DFT results

Task: estimate the HSE06 result for MoTa2W5 [Pm].
Answer: calculated bandgap energy 0.00 eV

Task: estimate the r2SCAN result for Cs2SrSnGeSe4 [Cm, #8].
Answer: calculated bandgap energy 1.12 eV

Q: What does HSE06 give for nickel titanium oxide [R32, #155] (R32 order with 88% unlike pairs) (remark: not the ground state)?
A: The largest atomic spin magnetic moment is 1.701 Bohr magnetons.
Measurements on NiTiO3 (R-3) find an ordered moment of 2.25 μB (for Ni).

Task: estimate the HSE06 result for Sn4TiSe8Te2 [P3m1, #156].
Answer: calculated bandgap energy 0.00 eV

Q: What does r2SCAN give for Mo3Se4 [R-3]?
A: The V/N is 22.2 Å³ per atom.
Experimentally, it has a volume of 21.06 Å³/atom (diffraction).

Q: What does HSE06 give for Hf5MoNi4 [P4/mmm, #123]?
A: The V/N is 16.5 Å³ per atom.

Task: estimate the r2SCAN+SOC result for C11b molybdenum digermanide.
Answer: density of states N(E) averaged over approximately EF ± 0.2 eV 0.157 states/eV per atom and average Fermi velocity 4.214 10⁵ m/s

Task: estimate the HSE06 result for SrAgZn [P-62m, #189].
Answer: formation energy per atom -0.18 eV/atom

Q: What does PBEsol give for Ag2CdSiS3Te [Pm, #6]?
A: The harmonic mean of the directional hole effective masses is 0.714 m₀ and the relative energy vs. Cm ordering is 6.179 meV/atom.

Q: What does AM05 give for Fe6PtNi [P4/mmm, #123] (P4/mmm order with 33% unlike pairs) (remark: doubtful: it includes the strain energy of another functional's geometry)?
A: The relative energy vs. Fm-3m ordering is -15.96 meV/atom.

Task: estimate the AM05 result for YFe2Al2 [I4/mmm, #139] (spins ferromagnetic) (remark: doubtful: it includes the strain energy of another functional's geometry).
Answer: formation energy per atom -0.19 eV/atom

Q: What does r2SCAN give for Al3GaN3P [Cm, #8]?
A: The formation energy per atom is -1.01 eV/atom.

Q: What does PET-OMat-S (machine-learned potential) give for tetragonal SrCuO2?
A: The bulk modulus B0 is 109 GPa.

Task: estimate the SOGGA result for CoSc2O [R-3m, #166] (-3% uniaxial strain along [0001], other dimensions held).
Answer: density of states N(E) averaged over approximately EF ± 0.2 eV 0.633 states/eV per atom, average Fermi velocity 3.434 10⁵ m/s, E_strain 10.04 meV/atom and uniaxial normal stress (compression negative) -8.324 GPa

Q: What does HSE06 give for Sr2MgNbO6 [C2/m, #12] (remark: doubtful: it includes the strain energy of another functional's geometry)?
A: The formation energy per atom is -2.74 eV/atom.

Q: What does rev-vdW-DF2 give for Zr2VS4Se2 [P3m1, #156] (at 4 GPa)?
A: The V/N is 20.1 Å³ per atom.

Q: What does HSE06 give for ScNi4Zn [F-43m, #216] (+1.5% biaxial strain in the (001) plane)?
A: The calculated bandgap energy is 0.00 eV.

Q: What does r2SCAN give for MgHgZnSe3 [P63mc] (at 6 GPa)?
A: The harmonic mean of the directional hole effective masses is 0.323 m₀.

Q: What does EAM (force field) give for Al4Ni3Ag [P-4m2, #115] (remark: without LO-TO splitting)?
A: The highest Γ-point phonon frequency is 297 cm⁻¹.

Q: What does r2SCAN give for Ba4Au2BiP [Pmmm, #47] (+1.12% shear strain between [001] and [010])?
A: The E_strain is 0.220 meV/atom and the shear stress component is 0.185 GPa.

Task: estimate the r2SCAN result for Pd7GeSi6 [P4/mmm] (on the lattice of Co7GeSi6).
Answer: density of states N(E) averaged over approximately EF ± 0.4 eV 0.213 states/eV per atom

Task: estimate the PET-OMat-S (machine-learned potential) result for TaMnPd2 [I4/mmm, #139] (remark: not the ground state).
Answer: formation energy per atom -0.29 eV/atom

Q: What does rev-vdW-DF2 give for SnGeS3 [P2_1/c, #14]?
A: The electron effective mass m* is 0.81 m₀.

Task: estimate the PBEsol result for Zr2OsCo [R-3m, #166] (+3% biaxial strain in the (110) plane) (remark: not the ground state).
Answer: V/N 17.0 Å³ per atom